We ran DFT-LDA on AlSc3N in Pm-3m, #221 (lattice parameters set to Sc3InN values) and found that its compression modulus is 111 GPa.
When AuMnSb in P4/nmm, #129 is calculated with r2SCAN meta-GGA, the average DOS within approximately ±0.4 eV of the Fermi level is 0.385 states/eV per atom and the max. atomic spin moment ms is 3.528 μ_B. Measurements on AuMnSb (F-43m) find an ordered moment of 4.2 μB (for Mn).
We ran PET-MAD-S 1.6 (machine-learned potential) on TiW in Cmmm (remark: without LO-TO splitting) and found that its top zone-centre optical mode is 226 cm⁻¹.
When Al2AsP in P3m1 is calculated with HSE06 hybrid DFT, the calculated direct band gap is 2.642 eV.
We ran B3LYP on Mo2S3Te in P3m1, #156 (ε_[0001] = -1.5%, uniaxial) and found that its calculated band gap is 1.00 eV.
We ran PBE+D3(BJ) on Ga2In2Se3Te in P3m1, #156 and found that its average volume per atom is 28.3 Å³/atom.
We ran DFT (PBEsol) on SnPd3 in Pmmn, #59 (+1.6% biaxial strain in (100), no Poisson relaxation) and found that its calculated band gap is 0.00 eV.
We ran HSE06@PBE on Bi2Se3 in C2/c, #15 and found that its calculated direct band gap is 1.230 eV. Experimentally, Bi2Se3 (tetradymite, R-3m) has a band gap of 0.27 eV (298 K).